Q: What does r2SCAN meta-GGA give for In2S3 in No. 12?
A: The theoretical energy band gap is 1.33 eV.
As measured, In2S3 (I41/amd) has a band gap of 2.12 eV (powder, optical characterisation).

Task: estimate the HISS result for BaScLiSSe2 in No. 63.
Answer: theoretical energy band gap 2.47 eV

Q: What does HISS+SOC give for ordered Cs0.5Rb0.5LiHgTe2 in No. 35?
A: The theoretical energy band gap is 2.50 eV.

Task: estimate the DFT-LDA result for CoPtNi2 in No. 123.
Answer: theoretical energy band gap 0.00 eV

Task: estimate the DFT-LDA result for TiZnAl in No. 187.
Answer: theoretical energy band gap 0.00 eV

Q: What does HSE06 hybrid DFT give for NaLi5Cl3Br3 in No. 1?
A: The theoretical energy band gap is 6.06 eV.

Q: What does r²SCAN+rVV10 give for KHg2InSe4 in I222?
A: The theoretical energy band gap is 1.52 eV.

Q: What does DFT (PBEsol) give for ZrCu2Ni2Ga in No. 44 (-1% biaxial strain in the (001) plane)?
A: The theoretical energy band gap is 0.00 eV.

Task: estimate the optB86b-vdW result for ordered BiSbSTe0.5Se1.5 in No. 8.
Answer: theoretical energy band gap 0.50 eV

Task: estimate the PBE0-1/3 result for ordered Mg0.75Zn0.25S in No. 215.
Answer: theoretical energy band gap 5.38 eV

Q: What does M06-2X give for Ba2Cu2STeSe in No. 8 (+2% biaxial strain in the (001) plane, other dimensions held)?
A: The theoretical energy band gap is 4.08 eV.

Q: What does HISS give for Ag3AuCu2Sn2 in No. 38?
A: The theoretical energy band gap is 0.00 eV.

Q: What does DD-PBE0 give for Sr4P2HBr in No. 166?
A: The theoretical energy band gap is 2.65 eV.

Q: What does HSE06 hybrid DFT give for ZnInAsSe in No. 160?
A: The theoretical energy band gap is 0.98 eV.

Task: estimate the DFT (PBEsol) result for Hg3SeTe2 in No. 119.
Answer: theoretical energy band gap 0.00 eV

Q: What does PBEsol+D3 give for wurtzite ZnTe in No. 186 (+1.12% shear strain between [0001] and [1-100])?
A: The theoretical energy band gap is 1.66 eV.
Experiment gives ZnTe (P63mc) a band gap of 2.3 eV (nanostructure, micro-photoluminescence of single nanowires at room temperature).